Simulation summary

formula & symmetry & lab value & method & average volume per atom [Å3/atom] \\
\hline
intermetallic Hf$_{2}$RuAl$_{3}$ & P6$_{3}$/mmc & - & r2SCAN & 16.6 \\
Ga2Al3N5 & C2/m & - & r²SCAN+D3(BJ)-ATM & 8.6 \\
Ga$_{3}$Al$_{2}$As$_{2}$Sb$_{3}$ & I$\bar{4}$m2 & - & r2SCAN & 26.5 \\
intermetallic Zr$_{3}$HfTi$_{2}$Pd$_{6}$ & Cmmm & - & r2SCAN & 17.5 \\
YNbSe4 & I41/a & - & revTPSS & 26.3 \\
MoSn$_{2}$O$_{6}$ (molybdenum tin oxide) & P4$_{2}$/mnm & - & r2SCAN & 11.9 \\
SnGeS$_{2}$Se$_{2}$ & P1 & - & MACE-MPA-0+D3(BJ) (machine-learned potential) & 22.5 \\
Pb$_{3}$Cd$_{2}$S$_{5}$ (lead cadmium sulfide) & C2/m & - & PET-MAD-S 1.6+D3(BJ) (machine-learned potential) & 23.7 \\
Mn$_{2}$CoS$_{3}$O$_{3}$ & Cm & - & r²SCAN+rVV10 & 13.4 \\
intermetallic Pt$_{4}$AgCu$_{5}$ & P4/mmm & - & PET-MAD-S 1.6 (machine-learned potential) & 13.7 \\
intermetallic IrRh$_{2}$Pt & P4/mmm & - & r²SCAN+SOC & 14.2 \\
Nb$_{2}$VWC$_{3}$ (niobium vanadium tungsten carbide) & R3m & - & PET-MAD-S 1.6 (machine-learned potential) & 11.6 \\
fluorite CaF$_{2}$ & - & volume = 13.59 Å³/atom (298 K, diffraction) & PBEsol & 13.3 \\
InAl$_{3}$SbAs$_{3}$ & Pmm2 & - & PET-OMat-S (machine-learned potential) & 26.6 \\
intermetallic Ti$_{4}$WMn$_{5}$ & P4/mmm & - & PBEsol & 12.8 \\
ordered Sc$_{3}$Ga$_{0.5}$Al$_{0.5}$ & Amm2 & - & r2SCAN & 21.4 \\
In$_{3}$Ga$_{2}$P$_{4}$Sb & Cm & - & r2SCAN & 25.1 \\
SnSi$_{5}$Ge$_{8}$ & Cm & - & r2SCAN & 22.5 \\
FeNi5As & P4/mmm & - & PET-OMat-S (machine-learned potential) & 12.1 \\
Mg2Ga & P63/mmc & Mg2Ga (P-62c): volume = 20.15 Å³/atom (diffraction) & PET-MAD-S 1.6 (machine-learned potential) & 20.3 \\
intermetallic MgLaCuGa$_{2}$ & I$\bar{4}$m2 & - & PBEsol & 19.9 \\
Ta$_{4}$Ga$_{2}$N (tantalum gallium nitride) & Pbam & - & SevenNet-l3i5 (machine-learned potential) & 15.9 \\
MgZn$_{2}$In$_{2}$O$_{6}$ (magnesium zinc indium oxide) & Cm & - & MACE-MPA-0+D3(BJ) (machine-learned potential) & 13.0 \\
BaMoWO$_{6}$ (barium molybdenum tungsten oxide) & P312 & - & PBEsol & 15.2 \\
SrZn2As2 & I4/mmm & - & HSE06 & 22.0 \\
U$_{4}$SbPN$_{4}$ & Cmmm & - & rVV10 & 18.1 \\
intermetallic Pd$_{6}$InSn & P$\bar{6}$m2 & - & r2SCAN & 16.1 \\
BaTeI & Immm & - & HSE06 & 44.8 \\
Sr2Pd & I4/mcm & - & PBEsol & 31.9 \\
Rh2Ir5Pt & C222 & - & MACE-MPA-0 (machine-learned potential) & 14.4 \\
K$_{3}$Na$_{3}$Cd$_{3}$Sn$_{2}$PbS$_{12}$ & C2 & - & PET-OMAD-S (machine-learned potential) & 26.7 \\
cubic BN & - & volume = 5.91 Å³/atom (diffraction) & MACE-MPA-0+D3(BJ) (machine-learned potential) & 5.9 \\